DFT results

| compound | space group | system | functional | remark | result | experiment |
|---|---|---|---|---|---|---|
| Cd3Pd | Pm-3m | -1.5% axial strain in the [001] direction | vdW-DF2 | - | density of states N(E) averaged over approximately EF ± 0.2 eV 0.330 states/eV per atom; Fermi-surface average of vF 11.59 10⁵ m/s; E(ε) − E(0) 0.657 meV/atom; uniaxial normal stress (compression negative) -0.548 GPa | - |
| GeO | P4/nmm | - | optB88-vdW | - | volume per atom 15 A^3/atom | - |
| cubic CsPbF3 | Pm-3m | +0.75% biaxial strain in the (001) plane | LDA (VWN) | - | calculated band gap 2.6 eV | - |
| Cd2SnPb2S5 | R3m | - | LDA | - | heat of formation -0.6 eV/atom | - |
| ordered Sn0.2Ge0.4Si0.4 | Cm | - | optB86b-vdW | doubtful: the gap is so narrow that the bands may be inverted | electron band mass 0.14 m0 | - |
| GaIn2ScN4 | Cm | fixed AlIn2GaN4 cell | GGA-PBE | - | mean nearest-neighbor separation 2.005 Å; mean distance d_avg of the 4 nearest atoms from the Sc site 2.050 Å | - |
| rock-salt ScS | Fm-3m | +0.75% biaxial strain in the (110) plane | BLYP | without LO-TO splitting | highest phonon wavenumber at q = 0 (without LO–TO splitting) 267 cm⁻¹ | - |
| Pt3Ti2S2Se8 | P-3m1 | - | LDA | - | density of states N(E) averaged over approximately EF ± 0.4 eV 0.346 states/eV per atom | - |
| PbTlI3 | Pm-3m | - | r²SCAN | - | hole effective mass mh* harmonically averaged over directions 0.140 m0 | - |
| AlTlPAs | R3m | - | GGA-PBE | - | heat of formation -0.1 eV/atom | - |
| FeNi | C2/m | under biaxial strain of +1.5% in the (001) plane | GGA-PBEsol | - | total magnetic moment per atom 1.6 μB per atom | unstrained FeNi (alloy, Fm-3m): saturation moment per atom 1.64 μB (magnetic induction) |
| Mg6S3Te2Se | P31m | under biaxial strain of +1% in the (0001) plane | LDA | - | E(ε) − E(0) 1.188 meV/atom; avg. in-plane stress (+ = tension) 0.746 GPa | - |
| ordered W0.5Mo0.5Se2 | - | ultrathin sheet | GGA-PBEsol | - | calculated band gap 1.5 eV | - |
| BiSbSeTe2 | - | ultrathin sheet | PBE+D3(BJ) | doubtful | EA 4.3 eV | - |
| SnRuSr2O6 | P4/mmm | under 5 GPa pressure | GGA-PBEsol | doubtful | volume per atom 12 A^3/atom | - |
| SiO2 | P6222 | under biaxial strain of -1.2% in the (10-10) plane | HSE06@PBE | - | calculated band gap 7.4 eV | unstrained SiO2 (quartz, P3121): band gap 9.0 eV (approximate) |
| NiCo2Ge2Si | P3m1 | - | GGA-PBEsol | - | a 3.997 Å; c-axis lattice parameter 5.020 Å; mass density 8.364 g/cm3; mean nearest-neighbor separation 2.429 Å | - |
| Cd2BaO3 | Cmmm | under 2 GPa pressure | MACE-MPA-0 (machine-learned potential) | - | volume per atom 18 A^3/atom | - |
| wurtzite BeSe | P63mc | under biaxial strain of -1.5% in the (0001) plane | MACE-MPA-0 (machine-learned potential) | - | E(ε) − E(0) 4.672 meV/atom; avg. in-plane stress (+ = tension) -2.833 GPa | - |
| α-quartz BeF2 | P3121 | under biaxial strain of -0.75% in the (0001) plane | GGA-PBEsol | - | E(ε) − E(0) 0.636 meV/atom; avg. in-plane stress (+ = tension) -0.370 GPa | - |
| YSc3B2N6 | Cm | under biaxial strain of -2% in the (100) plane | LDA | - | calculated smallest direct gap 2.127 eV | - |
| Nb2Ti3N5 | R-3m | under biaxial strain of -2.4% in the (10-10) plane | PET-MAD-S 1.6 (machine-learned potential) | - | volume per atom 10 A^3/atom | - |
| ordered Si0.5Sn0.5 | F-43m | - | revTPSS | - | calculated band gap 0.6 eV | - |
| CuCo8NbTi2 | Pmm2 | under biaxial strain of -2% in the (001) plane | MACE-MPA-0 (machine-learned potential) | - | volume per atom 12 A^3/atom | - |
| PbCl2 | - | ultrathin sheet, uniaxial strain of -0.5% parallel to the shortest primitive vector | GGA-PBEsol | - | EA 4.3 eV | - |
| SnMgP2 | R3m | - | r2SCAN+D3(BJ) | doubtful: it includes the strain energy of another functional's geometry | heat of formation -0.3 eV/atom | - |
| BiLa2FeO6 | R-3 | +1.6% axial strain in the [1-100] direction | PBE+U | - | maximum local spin moment 4.335 μB | - |
| In3AsSb2 | I-4m2 | - | GGA-PBE | - | minimum optical phonon frequency ω_min at the Γ point (imaginary modes negative) 39.36 cm⁻¹ | - |
| RhCo | P4/mmm | under 12 GPa pressure | GGA-PBEsol | - | density of states N(E) averaged over approximately EF ± 0.2 eV 1.206 states/eV per atom; degree of spin polarisation around EF -26.02 %; maximum local spin moment 1.734 μB | - |
| SrAl2HfO6 | R32 | at 4 GPa | GGA-PBEsol | - | electron band mass 0.68 m0 | - |
| BiGaFe3Mn3 | P-6m2 | -3% axial strain in the [0001] direction | GGA-PBE | - | average strain perpendicular to the loading direction 0.956 % | - |
| YRbOTe | Pmm2 | under biaxial strain of -1.5% in the (001) plane | GGA-PBE | - | volume per atom 34 A^3/atom | - |